DFT results

Crystal & Space group & System & Functional & Remark & Result & expt. \\
\hline
orthorhombic Ca₃Hf₂TiIr₃Ga₃ & Imm2 & - & HSE06 & - & calculated energy band gap 1.35 eV & - \\
tetragonal YZrBi & I4/mmm & tin incorporated on the bismuth sublattice (Sn_{Bi}), substituted fraction x = 1/10 & r2SCAN & - & cell length a 4.333 angstrom; lattice constant c 16.95 angstrom; avg. dopant–NN distance (9 neighbors) 3.107 angstrom; ΔV/V (per-atom volumes) -0.187 % & - \\
tetragonal Ag₂ZnGeTe₄ & I4̄ & gallium incorporated on the germanium sublattice (Ga_{Ge}), substituted fraction x = 1/4 & HSE06 & - & substitutional energy -0.30 eV & - \\
rhombohedral Cd₂HgSe₃ & R3 & gallium incorporated on the cadmium sublattice (Ga_{Cd}) (site 2 of 2), substituted fraction x = 1/8 & r2SCAN+D4 & doubtful & substitutional energy 0.77 eV & - \\
monoclinic CaAlSiO₄F & C2/c & bismuth incorporated on the silicon sublattice (Bi_{Si}), substituted fraction x = 1/4 & r2SCAN+rVV10 & - & total spin moment per cell 1 Bohr magnetons; largest local magnetic moment (spin contribution) 0.251 Bohr magnetons & - \\
monoclinic HfPt₇ & C2/m & - & r2SCAN-L & - & density of electronic states g(E) within roughly 0.4 eV on either side of the Fermi level 0.807 states/eV per atom & - \\
epsilon-Ti₂N & - & - & LDA & doubtful: it includes the strain energy of another functional's geometry & formation enthalpy -1.63 eV atom⁻¹ & formation enthalpy = -397.4 kJ/mol (handbook value quoted as experimental) \\
2H-SnS₂ & - & silver incorporated on the tin sublattice (Ag_{Sn}), substituted fraction x = 1/9 & HSE06 & - & calculated maximum gap around the Fermi energy 0.814 eV; calculated occupied-unoccupied gap 0.000 eV; total spin moment per cell 1 Bohr magnetons; largest local magnetic moment (spin contribution) 0.191 Bohr magnetons & undoped SnS2 (P-3m1): band gap = 2.31 eV \\
monoclinic Al₃As₂Sb & Pm & neutral antimony vacancy (V_{Sb}) (site 1 of 2), cell size N_atoms = 48 & PBEsol+D3(BJ) & - & total spin moment per cell 0.997 Bohr magnetons; largest local magnetic moment (spin contribution) 0.096 Bohr magnetons & - \\
triclinic ordered PtSe₁.₅Te₀.₅ & P1 & neutral platinum vacancy (V_{Pt}) (next to 3 Se and 3 Te), cell size N_atoms = 36 & rVV10 & - & density of electronic states g(E) within roughly 0.4 eV on either side of the Fermi level 0.372 states/eV per atom & - \\
monoclinic Si₂Ge₃C₃ & Cm & - & BEEF-vdW & - & mean atomic volume 14.0 Å3/atom & - \\
tetragonal BaMgGa₃ & I4̄m2 & - & PET-OMAD-S (machine-learned potential) & without LO-TO splitting & ω_max(Γ) 221 1/cm & - \\
orthorhombic SrMg₂Rh & Cmcm & lithium incorporated on the magnesium sublattice (Li_{Mg}), substituted fraction x = 1/16 & PET-OMat-S (machine-learned potential) & - & substitutional energy 0.35 eV & - \\
PtCu3 & C2/m & - & r2SCAN & - & cell length a 5.259 angstrom; lattice parameter b 5.259 angstrom; lattice constant c 7.695 angstrom & - \\
orthorhombic URh₂B₂C & Fmmm & - & PBEsol & - & mean atomic volume 11.9 Å3/atom & - \\
tetragonal ordered FeIr₂Ga₀.₅Al₀.₅ & P4/mmm & ruthenium incorporated on the iridium sublattice (Ru_{Ir}), substituted fraction x = 1/16 & r2SCAN & - & density of electronic states g(E) within roughly 0.4 eV on either side of the Fermi level 0.510 states/eV per atom; spin polarization ratio near the Fermi energy -55.27 %; total spin moment per cell 36.96 Bohr magnetons; largest local magnetic moment (spin contribution) 3.459 Bohr magnetons & - \\
triclinic K₃H₂GeNO₃ & P1̄ & neutral hydrogen vacancy (V_{H}) (site 2 of 2), cell size N_atoms = 40 & PBEsol & - & total spin moment per cell 1 Bohr magnetons; largest local magnetic moment (spin contribution) 0.254 Bohr magnetons & - \\
tetragonal Be₂Zn₃SSe₄ & I4̄m2 & - & PBEsol & - & electron effective mass m* 0.18 m_e & - \\
monoclinic Zr₂AlFe₇Au₂ & P2₁ & mid pair & HISS & doubtful: the cells may be in different spin or electronic states, so their differences needn't come from the stated change & density of electronic states g(E) within roughly 0.4 eV on either side of the Fermi level 0.295 states/eV per atom; spin polarization ratio near the Fermi energy -5.06 %; total spin moment per cell 38.04 Bohr magnetons; largest local magnetic moment (spin contribution) 3.155 Bohr magnetons & - \\
(0001) trigonal Fe₂Al surface & P3̄m1 & film thickness 12.7 Å & HSE06 & - & net spin moment 1.77 μB/atom & - \\
(1 0 0) tetragonal CrSnO₄ surface & I4̄m2 & film thickness 3.8 Å & BEEF-vdW & - & calculated energy band gap 0.17 eV & - \\
(0 0 1) monoclinic LuTaO₄ surface & C2/m & film thickness 13.4 Å & r2SCAN+rVV10 & - & conduction band minimum below the vacuum level 3.82 eV & - \\
orthorhombic Hf₃AlN & Cmcm & silicon incorporated on the aluminum sublattice (Si_{Al}), substituted fraction x = 1/6 & r2SCAN & - & substitutional energy -0.80 eV & - \\
tetragonal CaIrSn₃ & I4mm & neutral tin interstitial (Snᵢ), cell size N_atoms = 25 & PBEsol & - & density of electronic states g(E) within roughly 0.4 eV on either side of the Fermi level 0.381 states/eV per atom & - \\
monoclinic Ag₈In₂Ga & C2/m & - & PBEsol & - & mean atomic volume 17.4 Å3/atom & - \\
rhombohedral ordered PbS₀.₄Te₀.₆ & R3̄m & antimony incorporated on the lead sublattice (Sb_{Pb}) (site 1 of 3), substituted fraction x = 1/20 & LDA & - & calculated maximum gap around the Fermi energy 0.446 eV; calculated occupied-unoccupied gap 0.000 eV & - \\
stannite Cu2CdSnSe4 & I-42m & Cr substituting for Sn, 1 in 4 & r2SCAN+rVV10 & - & substitutional energy 0.12 eV & - \\
tetragonal V₃Cu₂ & I4/mmm & zinc incorporated on the copper sublattice (Zn_{Cu}), substituted fraction x = 1/10 & r2SCAN & - & density of electronic states g(E) within roughly 0.4 eV on either side of the Fermi level 0.717 states/eV per atom & - \\
tetragonal Ca₂RhAgN & P4/mmm & - & r2SCAN & - & elastic stiffness constant C33 318.7 GPa; elastic stiffness constant C44 31.48 GPa; isotropic Poisson ratio (VRH) 0.276; polycrystalline longitudinal sound velocity 5.119 km s⁻¹; speed of sound (shear waves, polycrystal) 2.847 km s⁻¹; Debye characteristic temperature from elastic data 352.9 K & - \\
trigonal AlSiS₃ & P3̄1m & - & BEEF-vdW & - & electron effective mass m* 0.46 m_e & - \\
In4P3Sb & Pmm2 & Pb substituting for In (next to 2 P and 2 Sb), 1 in 16 & r2SCAN & - & substitutional energy 1.35 eV & - \\
monoclinic Pt₂NiAgCu₈ & P2/m & neutral copper vacancy (V_{Cu}) (site 3 of 5), 24-atom supercell, referenced to the pure elements & PBEsol & - & formation energy 1.64 eV & - \\